Simulation summary

scheelite-type BaMoO4 (space group I41/a) was studied in revPBE+D3, where its second-order elastic constant C33 equals 78.8 GPa, its second-order elastic constant C44 equals 27.2 GPa and its second-order elastic constant C66 equals 30.7 GPa. When NaV2O5 (Pmmn) is measured, the static permittivity is 7.5 (single crystal, along c, far-infrared interference fringes at 1.2 THz). Within PBE+D3, α′-NaV2O5 is found to have a static dielectric constant ε0 of 12. rutile-type chromium dioxide was studied in rVV10, where its vL equals 8.97 km s⁻¹, its speed of sound (shear) equals 4.85 km s⁻¹ and its characteristic Debye temperature Θ equals 740 K. Within r²SCAN+rVV10, Rb2In2(Te4O10)(TeO3)2 (space group P-1) is found to have a formation energy per atom of -1.4 eV per atom.